DFT results

According to DFT-PBE, the (010) surface of Al5InN6 (space group C2/m) (4.4 Å film) (remark: doubtful: it includes the strain energy of another functional's geometry) has a surface energy of 3.47 J/m^2.

According to DFT (LDA), In substituting for Pb (site 3 of 4) in Pb2ZnO3 (space group P4mm) (In doping level: 25%) has a cell spin magnetic moment of 0.952 μB and a largest single-site spin moment (m_max) of 0.167 μB.

At the PBEsol+D3 level, a (010) slab of NaLiAl2Se4 (space group C222_1) (9.6 Å thick) shows a conduction band minimum below the vacuum level of 3.27 eV.

According to DFT (LDA), a (001) film of PbTe (about 10 Å thick, with Sn for the outermost Pb) has a conduction band minimum below the vacuum level of 4.25 eV.

According to DFT (LDA), the neutral O vacancy (site 3 of 3) in ordered Ge0.75Si0.25O2 (space group Immm) (36-atom simulation cell, with respect to the elemental phases) (remark: doubtful: it includes the strain energy of another functional's geometry) has a formation energy E_f of 5.14 eV.

According to RPBE, the (100) surface of Ti4CN (space group I-4m2) (8.3 Å film) (remark: doubtful: it includes the strain energy of another functional's geometry) has a surface energy of 1.59 J/m^2.

At the MACE-MPA-0 (machine-learned potential) level, CoCuTe4 (space group P2_1/c) shows a compression modulus of 64 GPa.

At the PBEsol+D3(BJ) level, Cd substituting for Ga in InGaPSb (space group R3m) (Cd doping level: 25%) shows a density of states N(E) averaged over approximately EF ± 0.4 eV of 0.165 states/eV per atom.

At the DFT (LDA) level, a 2D form of FeNbSe4 (space group Cm) (1 ML) shows a density of states N(E) averaged over approximately EF ± 0.2 eV of 0.285 states/eV per atom.

At the PET-OMat-S (machine-learned potential) level, CaZnCr4S8 (space group F-43m) shows a compression modulus of 76 GPa.

According to PBE+D3(BJ), BiSbAs2SeTe5 (space group Cm) has a cell volume per atom of 29.4 Å³ per atom.

According to DFT-PBEsol, a (100) slab of CoNiSi2 (space group Pmn2_1) (6.3 Å thick) has a ⟨dNN⟩ of 2.208 Å, a distance between the top and bottom atomic planes of the slab of 4.533 Å and a shortest nearest-neighbor distance of 2.174 Å.

According to DFT (LDA), a (110) slab of TiGeSi (space group F222) (4.3 Å thick) has a workfunction of 3.98 eV.

At the DFT-r2SCAN level, Hf substituting for Zr in ZrCuSi2 (space group P4/nmm) (Hf doping level: 12.5%) shows a density of states N(E) averaged over approximately EF ± 0.4 eV of 0.369 states/eV per atom.

At the DFT (LDA) level, the neutral O vacancy (next to 2 Nb and 1 Ti) in TiNbO4 (space group Cmmm) (24-atom simulation cell, with respect to the elemental phases) shows a formation energy E_f of 6.22 eV.

According to DFT-PBE, a (11-20) slab of SrPbF4 (space group R-3m) (8.3 Å thick) (remark: doubtful: it includes the strain energy of another functional's geometry) has a surface energy of 0.33 J/m^2.

According to DFT-PBEsol, Zr4Co4Bi3Sb (space group P-43m) has a hole effective mass (harmonic mean over directions) of 1.215 m_e and an energy of mixing ΔE_mix (reference states: ZrCoBi and ZrCoSb, both in space group F-43m) of 2.304 meV per atom.

According to DFT-PBE, Cd substituting for Al (6-fold site) in δ-Pd2Al3 (1 of 18 replaced) has a density of states N(E) averaged over approximately EF ± 0.4 eV of 0.273 states/eV per atom.

According to DFT-PBEsol, a 2D form of BiAs2SbSe3Te3 has a ⟨dNN⟩ of 2.741 Å, a vertical distance between the top and bottom atoms of 7.059 Å, a unit cell dimension a of 4.025 Å, a lattice parameter b of 7.046 Å, a Bi–neighbour distance averaged over the 6 closest atoms of 3.009 Å and an As–neighbour distance averaged over the 6 closest atoms of 2.854 Å.

According to DFT-PBEsol, a (110) slab of ordered Sc0.8Al0.2N (space group I4/m) (19.6 Å thick) has a VBM depth below vacuum of 3.52 eV.

At the DFT-r2SCAN level, Pb substituting for Al in GaAlO3 (space group R3c) (1 of 8 replaced) shows a cell spin magnetic moment of 1 μB and a largest single-site spin moment (m_max) of 0.140 μB.

At the r²SCAN+D3(BJ) level, Cd3Br4Cl2 (space group P-1) shows an electron band mass of 0.32 m_e.

According to PET-OMAD-S (machine-learned potential), a (010) slab of alpha′-Ga2S3 (space group Cc) (9.8 Å thick) has a surface energy of 0.48 J/m^2.

According to DFT-r2SCAN, w-BN (space group P63mc) has a calculated energy gap of 5.70 eV. As measured, BN (hexagonal, P63/mmc) has a band gap of 6.4 eV (approximate).

At the DFT-PBEsol level, a neutral As vacancy in In2Ga2P3As (space group Pmm2) (32-atom cell) shows an average nearest-neighbor outward relaxation at the defect site of -0.190 Å and a maximum change in position of a host atom of 0.542 Å.

According to DFT (LDA), a 2D form of VSe2 (with +1.6% equibiaxial strain applied in the sheet plane) has a workfunction of 5.28 eV.

At the PBEsol+D3(BJ) level, a (110) slab of Li2ClF (space group P4/mmm) (11.9 Å thick) (remark: doubtful: the cells may differ in a second way, such as a distortion that only some of them made, so their differences needn't come from the stated change) shows a surface energy of 0.21 J/m^2.

According to rev-vdW-DF2, 3R-WSe2 has a cell volume per atom of 21.1 Å³ per atom. Experiment gives WSe2 (P63/mmc) a volume of 20.26 Å³/atom (diffraction).

At the DFT (LDA) level, Ta3Ti (space group Fm-3m) shows a cell volume per atom of 16.8 Å³ per atom.

At the MACE-MPA-0+D3(BJ) (machine-learned potential) level, In3NPAs (space group Cm) shows a ΔHf of -0.07 eV per atom.

At the DFT-PBEsol level, a (010) slab of TiTaAl4 (space group Amm2) (9.7 Å thick) shows a density of states N(E) averaged over approximately EF ± 0.2 eV of 0.533 states/eV per atom.

At the DFT-PBEsol level, TaWSi4 (space group C2/m) shows a density of states N(E) averaged over approximately EF ± 0.4 eV of 0.247 states/eV per atom.